DFT results

HSE06 predicts that monoclinic Mg₂CdHgZn₂Te₆ [P2, #3] has a shortest Mg–neighbor distance in the first coordination shell of 2.802 Å and a maximum distance from Mg to its first-shell neighbors of 2.844 Å.

In the lab, ScN (Fm-3m) shows a highest zone-centre phonon of 340.7 cm⁻¹ (film, spectroscopic ellipsometry). WC predicts that B1 scandium(III) nitride (remark: without LO-TO splitting) has a top zone-centre optical mode of 313 cm⁻¹.